Compound  Space group  Case  Method  Remark  Result  experimental value
PbSSeSn  #38  -3% uniaxial strain along [100]  HSE06@PBE  -  calculated smallest direct gap 1.045 eV  -
CN₂Ti₃  #12  -  DFT (PBEsol)  -  formation energy -1.64 eV/atom  -
S₄SnZr  -  isolated sheet  DFT (PBE)  without LO-TO splitting  highest zone-center phonon 336 cm-1  -
HfPd₂Si₄Ta  #6  -1% biaxial strain in the (100) plane  TPSS  -  calculated band gap 0.00 eV  -
InLi₅N₂Te  #123  -  DFT (LDA)  -  volume 15.6 Å³/atom  -
α-OSn  -  -1.2% biaxial strain in the (001) plane  PBE+D3(BJ)  -  volume 17.2 Å³/atom  unstrained OSn (P4/nmm): volume 17.46 Å³/atom (diffraction)
Cd7ZnSe8  P3m1  +3.6% shear strain between [11-20] and [0001]  DFT (r2SCAN)  -  mean distance to the nearest neighbour 2.615 Å; shortest distance from Zn to its first shell of neighbours 2.457 Å; longest distance from Zn to its first shell of neighbours 2.580 Å  -
PbTiSb2  R3m  -  DFT (PBE)  -  formation energy 0.13 eV/atom  -
GaSe  -  sheet, -0.5% uniaxial strain along a shortest lattice vector  PW91  -  energy relative to the unstrained cell 0.222 meV/atom; uniaxial stress, positive in tension -0.338 N/m  -
In₃N₄Sc  #156  -  DFT (r2SCAN)  without LO-TO splitting  highest zone-center phonon 626 cm-1  -
Mo₃N₂Ta  #12  -  DFT (PBEsol)  doubtful: it includes the strain energy of another functional's geometry  formation energy -0.58 eV/atom  -
PbSnCO  P3m1  -  MACE-MPA-0 (machine-learned potential)  doubtful: it includes the strain energy of another functional's geometry  formation energy 0.02 eV/atom  -
TaNbN2  Pm  -1% uniaxial strain along [100]  rev-vdW-DF2  -  density of states within about 0.4 eV of the Fermi level 0.138 states/eV per atom  -
Ca₂O₆SnTi  #25  -  SevenNet-l3i5 (machine-learned potential)  -  lowest optical phonon at the zone centre (negative if imaginary) 43.60 cm⁻¹  -
GaP  #166  +2.4% biaxial strain in the (0001) plane  DFT (PBEsol)  -  energy relative to the unstrained cell 12.55 meV/atom; mean in-plane stress, positive in tension 4.071 GPa  -
SiSn  #160  -1% biaxial strain in the (0001) plane  GFN1-xTB (tight binding)  -  volume 26.8 Å³/atom  -